beta-yttrium trifluoride was studied in DFT-r2SCAN, where its E$_{form}$ equals -4.49 eV per atom. In the lab, YF3 (Pnma) shows a formation enthalpy of -1718 kJ/mol (orthorhombic). Within revPBE, orthorhombic CuFe$_2$S$_3$ is found to have a rigidity modulus μ of the isotropic aggregate of 23.0 GPa, an isotropic Young's modulus of 61.0 GPa, a Poisson's ratio of a randomly oriented polycrystal of 0.328, a C$_{11}$ of 101 GPa, a C$_{12}$ of 40.9 GPa and a C$_{13}$ of 39.6 GPa. Within PBE0, mohite (dicopper tin trisulfide) is found to have an E$_{form}$ of -0.45 eV per atom. Experiment gives it a formation enthalpy of -264 kJ/mol (from its formation enthalpy from sulphides). Within LAK, rock-salt strontium telluride (Fm-3m, #225) is found to have a volume of 39.0 A^3/atom. AlB2-type magnesium diboride (P6/mmm, #191) was studied in HSEsol, where its volume equals 9.4 A^3/atom. In experiments on it, the volume is 9.68 Å³/atom (diffraction). Within LAK, hexagonal Ca$_5$(PO$_4$)$_3$F (calcium fluoride phosphate) (P6$_3$/m, #176) is found to have an E$_{form}$ of -3.28 eV per atom. Experimentally, Ca5(PO4)3F (P63/m) has a formation enthalpy of -13744 kJ/mol for Ca10(PO4)6F2, or -3.3916 eV/atom (fluoroapatite, single crystal, 298 K). trigonal EuCd$_2$P$_2$ (P-3m1, #164) was studied in optB88-vdW, where its spin moment at the Eu site equals 6.76 μ_B. Within vdW-DF3-opt2, A15 Nb3Pb (Pm-3n) is found to have a lattice parameter a of 5.333 Å. Measurements on it find a = 5.27 Å (Cr3Si type). perovskite BaZrS3 (Pnma) was studied in r2SCAN+D4, where its lattice parameter a equals 7.110 Å, its lattice parameter b equals 10.001 Å and its lattice parameter c equals 7.019 Å. Experiment gives it a = 7.064, b = 9.984, c = 7.022 Å (powder X-ray diffraction, on the paper's own axes). cubic Cs (cesium) (Im-3m, #229) was studied in rev-vdW-DF2 (remark: from a calculation that gave no moduli), where its C$_{11}$ equals 2.4 GPa, its C$_{12}$ equals 2.1 GPa, its C$_{13}$ equals 2.1 GPa, its C$_{33}$ equals 2.4 GPa, its C$_{44}$ equals 1.5 GPa and its C$_{66}$ equals 1.5 GPa. In experiments on Cs (Im-3m), the C11 is 2.6 GPa (bcc, C' extrapolated to 4.2 K from 63-78 K data), the C12 is 2.06 GPa (cubic, single crystal, 78 K) and the C44 is 1.48 GPa (bcc, single crystal, 78 K). Within AM05, monoclinic bismuth manganite (C2/c, #15) is found to have a spin moment at the Mn site of 3.32 μ_B. As measured, BiMnO3 (monoclinic perovskite, C2) has an ordered moment of 3.2 μB (for Mn, 20 K, neutron powder diffraction). monoclinic Ag$_2$MoI$_4$O$_{14}$ (C2/c, #15) was studied in optB86b-vdW, where its theoretical smallest direct band-gap energy E$_g$,dir equals 1.79 eV. Within HSE06+D3, monoclinic SrMgF$_4$ (strontium magnesium fluoride) (P2$_1$, #4) is found to have a theoretical E$_{gap}$ of 9.19 eV. Within vdW-DF2, bixbyite indium(III) oxide (Ia-3, #206) is found to have a C$_{33}$ of 200 GPa, a C$_{44}$ of 51.6 GPa and a C$_{66}$ of 51.6 GPa. Within vdW-DF-cx, hexagonal PbTaSe$_2$ (P-6m2, #187) is found to have a compressional wave velocity v$_p$ of 3.18 km/s, a transverse speed of sound of 1.48 km/s and a Θ$_D$ of 142 K. In the lab, it shows a Debye temperature of 145 K (single crystal, calorimetric, low-temperature heat capacity). CoS2 (Pa-3) was studied in PBE0, where its bulk modulus K equals 85 GPa. Measurements on it find a bulk modulus of 94 GPa (X-ray diffraction in a diamond anvil cell).